Simulation summary

PBEsol run on Cu4MgAs2 (No. 136) finished: magnetic moment per atom = 0.00 μB per atom
r2SCAN+rVV10 run on SbAs3 (No. 146) finished: heat of formation = 0.05 eV atom⁻¹
HSE06 run on KSc2GaO5 (P63/mmc) finished: calculated minimum direct energy gap = 5.13 eV
r²SCAN run on WV3N4 (No. 187), (11-20) facet finished: workfunction = 4.68 eV
r2SCAN+rVV10 run on Zn3Au2 (No. 164) finished: highest Drude plasma frequency along any direction = 7.97 eV
perturbation theory (r2SCAN) run on scheelite-type TcRbO4, temperature: 900, bands: hse06, carriers: electrons, doping: 19 finished: electronic relative permittivity εel provided to AMSET = 2.6
r²SCAN run on TiLi2S3 (No. 2) finished: shear modulus μ = 37 GPa, Young's modulus of elasticity = 90 GPa
r2SCAN+rVV10 run on orthorhombic SnMgN2 finished: lattice thermal conductivity κa at room temperature from r2SCAN BTE calculations = 43.74 W/mK, lattice contribution to the thermal conductivity along b at room temperature (Boltzmann transport, r2SCAN meta-GGA) = 41.98 W/mK, lattice thermal conductivity κL in the c direction at room temperature from the phonon BTE with the r2SCAN functional = 49.32 W/mK, phonon mean-free-path at a normalised accumulated thermal conductivity of 0.5 at room temperature (Peierls–Boltzmann equation, r²SCAN) = 377.5 nm, κL (avg., isotopically pure, 300 K, r2SCAN-BTE) = 49.97 W/mK, relative weight of four-phonon processes in the scattering of heat-conducting phonons at room temperature (r2SCAN Boltzmann transport) = 2.5 %
r2SCAN+rVV10 run on SnZnCu (No. 216) finished: theoretical density = 7.71 g/cm³, energy above the lowest-energy combination of other phases = 62 meV atom⁻¹, cohesive energy (E_coh) = 3.08 eV atom⁻¹, electronic density of states at the Fermi level N(EF) = 0.29 per eV per atom
r²SCAN run on NbRhO4 (No. 109) finished: shear modulus μ = 89 GPa, Young's modulus of elasticity = 238 GPa
r²SCAN run on Ru3Ti2Sc (No. 164), (10-14) facet finished: workfunction = 3.72 eV
Boltzmann equation in PET-MAD, on a structure that the potential relaxed and DFT didn't run on MoGe2 (No. 180), temperature: 300 (remark: without scattering by electrons) finished: MLIP-BTE κl ∥ b at room temperature = 4.87 W/mK, MLIP-based BTE lattice thermal conductivity along c at room temperature = 9.65 W/mK
r2SCAN, from the optical spectrum run on Zr2MgN3 (No. 141) finished: Drude plasma energy ħω_p = 4.85 eV
r²SCAN run on AlZnAsSe (No. 160) finished: volume = 22.8 A^3/atom
r2SCAN+U run on CrLi2O3 (No. 12) finished: calculated band gap = 0.88 eV
Boltzmann equation in r2SCAN run on Os2GeSi2 (Pbcn), temperature: 300 finished: orientationally averaged κ_lat at room temperature from r2SCAN = 5.92 W/mK, mean fractional phonon linewidth ⟨Γ/ω⟩ at room temperature from r²SCAN = 1.2 %, wave-like tunneling fraction of the lattice thermal conductivity at room temperature from the Boltzmann transport equation with r2SCAN = 6.00 %
r²SCAN run on AuCu9Ca2 (No. 71) finished: magnetic moment per atom = 0.00 μB per atom
r2SCAN, harmonic run on ordered ScIrGe0.5Si0.5 (No. 26), element: Ge finished: min ω_opt(Γ) (r2SCAN, < 0 if imaginary) = 92 1/cm, max. phonon frequency at q = 0 (r2SCAN, without NAC) = 403 1/cm, lowest cell-doubling phonon frequency (r2SCAN, negative if imaginary) = 62 1/cm, most negative vibrational frequency with the r2SCAN meta-GGA (0 if all frequencies are real) = 0 1/cm, r²SCAN maximum phonon frequency ω_max = 426 1/cm, ⟨ωph⟩ (r2SCAN) = 204 1/cm
r²SCAN run on SnAu2RaS4 (No. 23) finished: bulk modulus B = 30 GPa
a learned potential, harmonic, on a structure that the potential relaxed and DFT didn't run on Na6Fe3P4O16 (No. 220), element: Na finished: minimum optical mode frequency at Γ from a machine-learning force field (MLFF, imaginary modes negative) = 51 1/cm, MLIP highest zone-center phonon frequency without the non-analytical correction = 1145 1/cm, phonon ω_min over cell-doubling q (ML potential, < 0 if imaginary) = 47 1/cm, frequency of the most unstable phonon mode with a machine-learned interatomic potential (negative, or 0 if all modes are stable) = 0 1/cm, upper limit of the phonon spectrum predicted by an ML potential = 1147 1/cm, average vibrational frequency calculated with a machine-learned force field = 426 1/cm
HSE06 run on Bi6O6TeBr4 (I4/mmm) finished: heat of formation = -1.02 eV atom⁻¹
r2SCAN+rVV10 run on KSbP2S6 (No. 4) finished: volume = 24.4 A^3/atom; vs measured: volume 24.63 Å³/atom (293 K, diffraction)
strained cells' stresses (r2SCAN+D4) run on 2H-WTe2 (No. 194), temperature: 600, bands: hse06, carriers: electrons, doping: 19 finished: longitudinal elastic modulus (AMSET input) = 78 GPa
r²SCAN run on LiMgPdSi (F-43m) finished: magnetic moment per atom = 0.00 μB per atom